| compound | space group | case | functional | remark | result | measured |
|---|---|---|---|---|---|---|
| CdI2-type PtSe₂ | - | at p = 1 GPa | PBE+D3(BJ) | - | mean atomic volume 19.4 A^3/atom | PtSe2 (P-3m1) at ambient pressure: volume 20.18 Å³/atom (diffraction) |
| WMoS3Se | P3m1 | +1% biaxial strain in the (0001) plane | r2SCAN | - | calculated band gap 0.83 eV | - |
| Pt₄TiTe₆Se₄ | P3m1 | (0001) in-plane biaxial strain of +2.4%, no out-of-plane cell relaxation | rev-vdW-DF2 | - | mean NN distance 2.683 Å; shortest bond length from Te to its first coordination sphere 2.676 Å; longest Te bond length in the first coordination shell 2.827 Å | - |
| Sn₂Hf₂Se₃S₅ | Cm | - | PBE+D3(BJ) | - | mean atomic volume 23.4 A^3/atom | - |
| Al₃P₂As | Pmn2₁ | - | PET-OMat-S+D3(BJ) (machine-learned potential) | - | formation energy per atom -0.52 eV/atom | - |
| AgInSb2 | P-6m2 | - | PBEsol | doubtful | density of states N(E) averaged over approximately EF ± 0.2 eV 0.493 states/eV per atom | - |
| Sn₃Ag₁₂Sb | Pmm2 | -3% uniaxial strain parallel to [100] | r2SCAN | - | calculated band gap 0.00 eV | - |
| ZnNi₄Zr | F-43m | - | PBEsol | - | mean atomic volume 12.4 A^3/atom | - |
| LaBi2O4Cl | P4/mmm | - | PBEsol | - | bulk modulus 70 GPa | - |
| cristobalite-type BPO₄ | I-4 | - | PET-MAD-S 1.6 (machine-learned potential) | - | elastic modulus C44 68.43 GPa; Poisson's ratio (Voigt–Reuss–Hill average) 0.103; polycrystalline P-wave velocity 7.167 km/s; polycrystalline transverse sound velocity 4.768 km/s; Debye temperature ΘD from the average sound velocity 707.3 K | - |
| VRuCN | P6₃mc | - | revTPSS | doubtful: it includes the strain energy of another functional's geometry | formation energy per atom -0.11 eV/atom | - |
| ZnGeAs₂ | R3m | - | PET-MAD-S 1.6 (machine-learned potential) | - | energy difference ΔE with respect to the I-42d phase 52.22 meV/atom | - |
| TiGeSiO₆ | P2 | -1% (001) biaxial strain | r2SCAN | doubtful | directional harmonic mean hole mass ⟨1/mh*⟩⁻¹ 2.644 mₑ | - |
| TaSi₄C₅ | P3m1 | - | GFN1-xTB (tight binding) | - | density of states N(E) averaged over approximately EF ± 0.2 eV 0.320 states/eV per atom; modulus of rigidity (Hill average) 97.37 GPa; VRH Young's modulus 248.4 GPa; elastic modulus C11 341.6 GPa; elastic modulus C12 120.0 GPa; elastic modulus C13 88.54 GPa | - |
| Pd₂W₃Si₄ | C2/m | - | PBE | doubtful: it includes the strain energy of another functional's geometry | formation energy per atom 0.03 eV/atom | - |
| SnSe2 | - | sheet, +3% biaxial strain in its plane | HSE06 | - | conduction band minimum below the vacuum level 5.15 eV | - |
| Al4TeSeS2 | P3m1 | +1.5% biaxial strain in the (0001) plane | PBE+D3 | without LO-TO splitting | highest optical phonon frequency at Γ 459 cm⁻¹ | - |
| SiHfCN | P4/mmm | - | PBE | - | density of states N(E) averaged over approximately EF ± 0.2 eV 0.280 states/eV per atom; ⟨vF⟩ 8.149 10⁵ m/s; modulus of rigidity (Hill average) 111.1 GPa; VRH Young's modulus 280.1 GPa; elastic modulus C11 352.6 GPa; elastic modulus C12 72.26 GPa | - |
| TiLuSi₂O₇ | C2/c | - | SevenNet-l3i5 (machine-learned potential) | without LO-TO splitting | highest optical phonon frequency at Γ 1127 cm⁻¹ | - |
| double perovskite Ba2MgWO6 | Fm-3m | -1.5% uniaxial strain along [001] | MACE-MPA-0 (machine-learned potential) | - | energy difference ΔE with respect to the unstrained lattice 1.377 meV/atom; uniaxial stress σ (positive in tension) -2.163 GPa | - |
| zinc-blende SiGe | F-43m | - | WC | - | mean atomic volume 21.3 A^3/atom | - |
| fluorite-type CoSi2 | Fm-3m | - | revPBE | - | density of states at the Fermi energy 0.358 states/eV per atom; ⟨vF⟩ 7.300 10⁵ m/s; modulus of rigidity (Hill average) 63.88 GPa; VRH Young's modulus 170.1 GPa; elastic modulus C11 227.2 GPa; elastic modulus C12 138.4 GPa | Young's modulus 160 GPa, C11 225 GPa (single crystal, 298 K, ultrasonic), C12 138 GPa (single crystal, 298 K, ultrasonic) |
| Ga₂Zn₂CdO₆ | R3m | lattice parameters set to CdZn₂In₂O₆ values | PBE | - | mean NN distance 2.080 Å; first-shell ⟨d⟩ at the Ga site 2.134 Å | - |
| Mg₄I₅Br₃ | - | ultrathin sheet, +4.5% equibiaxial in-plane strain | PBEsol | - | energy difference ΔE with respect to the unstrained lattice 20.89 meV/atom; mean normal membrane stress (tension positive) 1.483 N/m | - |
| ZrHf₂Y | Pmm2 | +2.4% uniaxial strain parallel to [001] | PET-MAD-S 1.6 (machine-learned potential) | without LO-TO splitting | highest optical phonon frequency at Γ 171 cm⁻¹ | - |
| Sc2GaAlN4 | Imm2 | - | PBEsol | - | mean atomic volume 10.2 A^3/atom | - |
| AlGaSc₂O₆ | P-6m2 | +1.2% uniaxial strain parallel to [11-20] | MACE-MPA-0 (machine-learned potential) | - | mean atomic volume 11.0 A^3/atom | - |
| B20 CoSi | P2₁3 | +1.5% [001]/[110] shear strain | PBE | - | calculated band gap 0.00 eV | - |
| CoMn | Pm-3m | -1.5% (111) biaxial strain | PBEsol | - | density of states N(E) averaged over approximately EF ± 0.2 eV 0.914 states/eV per atom; ⟨vF⟩ 2.970 10⁵ m/s; spin polarisation near the Fermi level 79.73 %; maximum local spin moment 2.697 μB; energy difference ΔE with respect to the unstrained lattice 7.367 meV/atom; mean in-plane stress σ∥ (positive = tensile) -7.144 GPa | - |
| lonsdaleite-type Sn | - | - | r2SCAN | without LO-TO splitting | highest optical phonon frequency at Γ 194 cm⁻¹ | Sn (beta-Sn, body-centred tetragonal, I41/amd): highest zone-centre phonon 125.1 cm⁻¹ (300 K, Raman scattering) |
| MoWN₂ | P-3m1 | - | PBE+SOC | - | density of states N(E) averaged over approximately EF ± 0.2 eV 0.452 states/eV per atom; ⟨vF⟩ 7.039 10⁵ m/s | - |
| Mg2Zn3S3Se2 | R3m | - | PBE+D3 | - | calculated minimum vertical band gap 1.939 eV | - |